First-principles data

Within G0W0 from r2SCAN, Bi4GeTe7 [P-3m1] is found to have a calculated band gap by G0W0 of 1.00 eV. As measured, Bi4GeTe7 (P-3m1) has a band gap of 0.22 eV (0 K). Within G0W0 from r2SCAN, Zn₄CdSe₅ [#119] is found to have a calculated band gap by G0W0 of 2.43 eV. In experiments on Cd0.2Zn0.8Se (alloy, zincblende, F-43m), the band gap is 2.37 eV (film, 300 K, spectroscopic ellipsometry). Hf₂HoNaO₆ [#44] was studied in G0W0 from r2SCAN (remark: 4f levels left out), where its calculated band gap by G0W0 equals 6.71 eV. BiSb₃Te₆ [#26] was studied in G0W0 from r2SCAN, where its calculated band gap by G0W0 equals 0.92 eV. Measurements on BiSb3Te6 (alloy, R-3m) find a band gap of 0.17 eV (FTIR absorption edge). Within G0W0 from r2SCAN, In₄CdAs₄Se [#160] is found to have a calculated band gap by G0W0 of 0.34 eV. SnZn₂SiN₄ [#31] was studied in G0W0 from r2SCAN, where its calculated band gap by G0W0 equals 2.76 eV. Within G0W0 from r2SCAN, InGeTe3 [R-3] is found to have a calculated band gap by G0W0 of 1.08 eV. Within G0W0 from r2SCAN, lithiowodginite (Ta₃LiO₈) is found to have a calculated band gap by G0W0 of 5.37 eV. shortite Na₂Ca₂C₃O₉ was studied in G0W0 from r2SCAN, where its calculated band gap by G0W0 equals 8.23 eV. Experiment gives it an optical gap of 6.05 eV (powder, UV cutoff edge in diffuse reflectance). Within G0W0 from r2SCAN, SnIn₂ZnP₄ [#121] is found to have a calculated band gap by G0W0 of 1.53 eV. Within G0W0 from r2SCAN, Tl3(CO3)F [P63/m] is found to have a calculated band gap by G0W0 of 4.39 eV. Within G0W0 from r2SCAN, orthorhombic InS is found to have a calculated band gap by G0W0 of 1.95 eV. In the lab, it shows a band gap of 2.07 eV (β, orthorhombic, indirect).